Q: What does r2SCAN0 give for Ag2Cu2TiTe4 [I-42m]?
A: The theoretical band gap is 2.4 eV.

As measured, unstrained IrAs2 (P21/c) has an optical gap of 1.0 eV (300 K, direct, approximate).
Task: estimate the HSE06 result for IrAs2 [P21/c] (on the lattice of CoAs2).
Answer: theoretical band gap 1.6 eV

In experiments on unstrained HfSiO4 (amorphous), the band gap is 6.0 eV.
Q: What does RS-DDH+SOC give for zircon-type HfSiO4 (-1% uniaxial strain along [110])?
A: The theoretical band gap is 8.2 eV.

Task: estimate the GW (G0W0 from r2SCAN) result for Ga2Sb2TeS3Se2 [P1] (on the lattice of Ga2Al2TeS3Se2).
Answer: theoretical band gap 0.8 eV

In experiments on unstrained PbSnS3 (orthorhombic, Pnma), the band gap is 1.05 eV.
Q: What does PBEsol give for PbSnS3 [C2/m] (on the lattice of BaSnS3)?
A: The theoretical band gap is 0.3 eV.

Q: What does HSEsol give for CaHf2Pt2 [I4/mmm]?
A: The theoretical band gap is 0.0 eV.

Q: What does PBEsol give for 2H-CuAlO2 [P63/mmc] (+0.8% biaxial strain in the (10-10) plane)?
A: The theoretical band gap is 1.8 eV.

As measured, unstrained CuNbO3 (C2/m) has a band gap of 1.89 eV (powder, diffuse reflectance).
Task: estimate the HSE06 result for CuNbO3 [C2/m] (-3% biaxial strain in the (100) plane).
Answer: theoretical band gap 2.3 eV

Q: What does LDA give for InAl3 [C2/m]?
A: The theoretical band gap is 0.0 eV.

Task: estimate the HSEsol result for KBeAs [P-6m2].
Answer: theoretical band gap 1.6 eV

Q: What does B3LYP give for Sn4Se2STe [Cmmm] (on the lattice of Pb4Se2STe)?
A: The theoretical band gap is 0.7 eV.

Q: What does DSH give for KCaI3 [Cmcm]?
A: The theoretical band gap is 6.1 eV.

Task: estimate the PBEsol result for Cd6SeS5 [P-62m].
Answer: theoretical band gap 0.5 eV

Q: What does HSE06 give for Sc6IrRuPt4 [C2/m]?
A: The theoretical band gap is 0.0 eV.

Task: estimate the mBEEF result for Ti2CSi MAX phase (+0.5% biaxial strain in the (0001) plane).
Answer: theoretical band gap 0.0 eV

Q: What does r2SCAN0 give for In4GaAlNP5 [Cm]?
A: The theoretical band gap is 0.8 eV.

Task: estimate the HSE06 result for Pb4SSe2Te [R3m] (-1.5% biaxial strain in the (11-20) plane).
Answer: theoretical band gap 0.7 eV

Q: What does DD-RSH-CAM give for Be2PN3 [Cmc21] (at 10 GPa)?
A: The theoretical band gap is 7.5 eV.

Task: estimate the HSE06 result for Rb2Li2SSe [P4mm] (on the lattice of K2Li2SSe).
Answer: theoretical band gap 4.0 eV

Task: estimate the HSE06 result for Hg4SSe3 [Pm].
Answer: theoretical band gap 0.0 eV

Q: What does r2SCAN give for CaSnSeO6 [P312]?
A: The theoretical band gap is 3.0 eV.

Task: estimate the HSE06 result for Pd3WSe5 [R3].
Answer: theoretical band gap 0.0 eV

Q: What does AM05 give for Ga2NAs [R3m] (at 3 GPa)?
A: The theoretical band gap is 0.0 eV.

Task: estimate the r2SCAN+SOC result for Ge3ScGaTe6 [R3m].
Answer: theoretical band gap 0.0 eV